DFT results

TeAsBr in P21/m / rev-vdW-DF2 / min. optical phonon freq. at Γ (imag. as negative): 53.40 1/cm
PbZrO3 in R-3, +0.5% uniaxial strain along [0001] / DFT-PBEsol (remark: doubtful: it relaxed to a cell whose proportions differ from the given one's by over 8%) / mean atomic volume: 16.1 A^3/atom; vs experimental value: unstrained PbZrO3 (Pbam): volume 14.25 Å³/atom (300 K, diffraction)